Calculated properties

Ge1 S5 Te1 Zr2 (space group Cm); rVV10; theoretical band gap 0.5 eV
Pt2Pd (space group I4/mmm); r²SCAN+rVV10; theoretical band gap 0.0 eV
Cs2HgGeSe4 (space group I-42m), -2.4% uniaxial strain along [110]; HSE06; theoretical band gap 2.5 eV
magnesium metagermanate (space group P21/m); HISS; theoretical band gap 6.3 eV; vs lab value: MgGeO3 (Pbca): optical gap = 5.68 eV (polycrystal, 295 K, diffuse reflectance)